Computed values

[MACE-MPA-0 (machine-learned potential)] AlIr₂Pt₃ in #65: volume = 14.9 Å³ per atom
[HSE06] Rh₂Sr₃BaH₁₀ in #25: volume = 14.4 Å³ per atom
[HSE06] PtNiNb₄ in #99: volume = 16.2 Å³ per atom
[PET-OMat-S (machine-learned potential)] CaRhSb2 in R3m: volume = 24.9 Å³ per atom
[PBEsol] Sr₂Ba₂Se₃Te in #139: volume = 34.6 Å³ per atom
[r2SCAN] La₂OSe₂ in #36: volume = 25.7 Å³ per atom
[BEEF-vdW] Zr₂HfS₃Se₃ in #8: volume = 26.2 Å³ per atom
[HSE06] CdCs₂GeO₄ in #82: volume = 19.8 Å³ per atom
[PBEsol] SnAuCa₄N₂ in #38: volume = 20.4 Å³ per atom
[r2SCAN] V₂Nb₂CN₃ in #156: volume = 9.7 Å³ per atom
[N12] Au₂CsP in #63: volume = 31.7 Å³ per atom
[SevenNet-0 (machine-learned potential)] zircon dysprosium orthovanadate: volume = 13.8 Å³ per atom; vs observed: volume 13.42 Å³/atom (diffraction)
[SevenNet-l3i5+D3(BJ) (machine-learned potential)] divanadium pentoxide in #14: volume = 15.0 Å³ per atom; vs observed: V2O5 (Pmmn): volume 12.80 Å³/atom (292 K, diffraction)
[revTPSS] pyrochlore lutetium dititanate in #227: volume = 11.1 Å³ per atom
[PBEsol] Ni3Fe in R-3m: volume = 10.6 Å³ per atom; vs observed: Ni3Fe (Pm-3m): volume 11.14 Å³/atom (diffraction)
[HSE06] Zn4In4Ga3Ge in P1: volume = 20.4 Å³ per atom